Calculated properties

According to HISS, Li2TlI2Cl (#121) has a calculated E_gap of 3.93 eV.
At the HSE level, the (100) surface plane of V4Al3 (#139) (4.7 Å slab) shows a calculated E_gap of 0.00 eV.
According to GGA-PBEsol, Ru7Co (P-6m2) has a calculated E_gap of 0.00 eV.
According to GGA-PBEsol, Co2Pt5Ni3 (#12) has a calculated E_gap of 0.00 eV.
According to PBEsol+DMFT, Na2MnH6 (#225) has a calculated E_gap of 2.40 eV.
According to r2SCAN+SOC, ZrAsS (#71) has a calculated E_gap of 0.00 eV.
At the HSE level, TiInAl2N4 (#6) shows a calculated E_gap of 0.00 eV.
According to SCAN+rVV10, the (010) surface plane of MnFe6Al5 (#65) (12.0 Å slab) (remark: doubtful) has a calculated E_gap of 0.00 eV.
At the HSE level, the (010) surface plane of InGa2BAs4 (#8) (9.8 Å slab) shows a calculated E_gap of 1.23 eV.
According to HSE, the (11-20) surface of SrRu2O6 (P-31m) (10.5 Å film) (remark: doubtful: the k-points may have missed a band edge, or a crossing of bands) has a calculated E_gap of 0.21 eV. When bulk SrRu2O6 (P-31m) is measured, the band gap is 0.4 eV (single crystal, 10 K, Ru L3 RIXS).
According to PBEsol+DMFT, ZrNbSe4 (#10) has a calculated E_gap of 0.00 eV.
At the mTASK level, a (0001) film of NbRu3 (about 9 Å thick) shows a calculated E_gap of 0.00 eV.